trigonal Se, at p = 2 GPa by PBE+D3 => atomic volume 23.6 Å3/atom [measured: Se (P3121) at ambient pressure: volume 26.10 Å³/atom (diffraction)]
KNaSi$_{7}$ (P3m1) by PET-OMat-S (machine-learned potential) => atomic volume 20.0 Å3/atom
HgS$_{2}$Te$_{2}$Zn$_{3}$ (P3m1) by rev-vdW-DF2 => atomic volume 26.4 Å3/atom
beta-cristobalite O$_{2}$Si (I$\bar{4}$2d) by DFT (r2SCAN) => atomic volume 14.9 Å3/atom [measured: O2Si (P3221): volume 12.55 Å³/atom (diffraction)]
Ge$_{4}$SiSn (C2) by revPBE => atomic volume 23.2 Å3/atom
MgO$_{6}$Sn$_{5}$ (P4mm), (001)-plane biaxial strain: +1.5% by DFT-LDA => atomic volume 16.9 Å3/atom
GaN$_{5}$Sc$_{2}$Y$_{2}$ (I4/mmm), uniaxial strain ∥ [100]: -0.5% by PET-MAD-S 1.6 (machine-learned potential) => atomic volume 12.5 Å3/atom
ZrNb5CN5 (P4mm), +0.8% uniaxial strain along [001] by MACE-MPA-0 (machine-learned potential) => atomic volume 11.4 Å3/atom